Computed values

r²SCANh run on YMoF₆ (space group R3̄) finished: theoretical direct gap Eg^dir = 4.29 eV, ρ = 3.33 g/cc, energy above the convex hull of competing phases = 53 meV/atom
hybrid DFT (HSE06) run on CaGe(BO₃)₂ (space group R3̄) finished: theoretical direct gap Eg^dir = 6.94 eV, theoretical Eg^SOC = 6.70 eV
HSEsol run on pyrochlore La₂Hf₂O₇ (space group Fd3̄m) finished: theoretical direct gap Eg^dir = 5.86 eV, ρ = 8.14 g/cc, energy above the convex hull of competing phases = -69 meV/atom [experiment: density 7.84 g/cm³ (pyrochlore)]
hybrid DFT (HSE06) run on Er₃B₅O₁₂ (space group Pmna) (remark: 4f levels left out) finished: theoretical direct gap Eg^dir = 7.19 eV, theoretical Eg^SOC = 7.09 eV
hybrid DFT (HSE06) run on β-NaGaO₂ finished: theoretical direct gap Eg^dir = 4.66 eV
hybrid DFT (HSE06) run on La6WO12 (space group R-3) finished: theoretical direct gap Eg^dir = 4.63 eV
HSE06+D3 run on Zn3BeS4 (space group I-42m) finished: theoretical direct gap Eg^dir = 4.12 eV, ρ = 3.91 g/cc, energy above the convex hull of competing phases = 13 meV/atom
hybrid DFT (HSE06) run on CuAlTe₂ (space group I4̄2d) finished: theoretical direct gap Eg^dir = 2.20 eV [experiment: band gap 2.06 eV]
hybrid DFT (HSE06) run on LuAuO₂ (space group R3̄m) finished: theoretical direct gap Eg^dir = 3.52 eV
r²SCAN+rVV10 run on Cu2CdSnTe2S2 (space group C2) finished: theoretical direct gap Eg^dir = 0.26 eV
hybrid DFT (HSE06) run on AlTa₂O₆ (space group P4₂/mnm) finished: theoretical direct gap Eg^dir = 1.55 eV, ρ = 8.39 g/cc, energy above the convex hull of competing phases = 43 meV/atom
hybrid DFT (HSE06) run on AcGaO₃ (space group Pm3̄m) finished: theoretical direct gap Eg^dir = 5.04 eV
hybrid DFT (HSE06) run on AuPO4 (space group C2/c) finished: theoretical direct gap Eg^dir = 3.56 eV
hybrid DFT (HSE06) run on tetragonal NaTaO₃ (space group P4/mbm) finished: theoretical direct gap Eg^dir = 4.27 eV [experiment: NaTaO3 (perovskite, Pnma): band gap 4.0 eV (approximate)]
hybrid DFT (HSE06) run on SiS₂ (space group Fd3̄m) finished: theoretical direct gap Eg^dir = 2.11 eV
hybrid DFT (HSE06) run on wurtz-stannite Ag₂CdGeS₄ finished: theoretical direct gap Eg^dir = 1.75 eV [experiment: Ag2CdGeS4 (Pna21): band gap 2.32 eV (UV/vis/NIR diffuse reflectance)]
DFT (r2SCAN) run on Ga₂TeS₂ (space group I4₁md) finished: theoretical direct gap Eg^dir = 2.59 eV
hybrid DFT (HSE06) run on beta-AgVO3 (space group Cm) finished: theoretical direct gap Eg^dir = 2.79 eV, theoretical Eg^SOC = 2.72 eV
hybrid DFT (HSE06) run on ZnAl₂O₄ spinel finished: theoretical direct gap Eg^dir = 5.99 eV, ρ = 4.62 g/cc, energy above the convex hull of competing phases = -70 meV/atom [experiment: density 4.55 g/cm³ (gahnite)]
hybrid DFT (HSE06) run on Sr₂GaTaO₆ (space group I4/m) finished: theoretical direct gap Eg^dir = 5.74 eV, theoretical Eg^SOC = 5.64 eV, ρ = 7.08 g/cc, energy above the convex hull of competing phases = -16 meV/atom
hybrid DFT (HSE06) run on Sr₃Al₂O₆ (space group P1) finished: theoretical direct gap Eg^dir = 4.89 eV, ρ = 3.63 g/cc, energy above the convex hull of competing phases = 103 meV/atom [experiment: Sr3Al2O6 (Pa-3): band gap 6.3 eV]
hybrid DFT (HSE06) run on Na5CuI4 (space group I4/mmm) finished: theoretical direct gap Eg^dir = 2.36 eV
hybrid DFT (HSE06) run on RbV3O8 (space group P21/m) finished: theoretical direct gap Eg^dir = 3.64 eV, theoretical Eg^SOC = 3.48 eV
hybrid DFT (HSE06) run on KPrTe₂ (space group R3̄m) (remark: 4f levels left out) finished: theoretical direct gap Eg^dir = 2.71 eV, theoretical Eg^SOC = 1.64 eV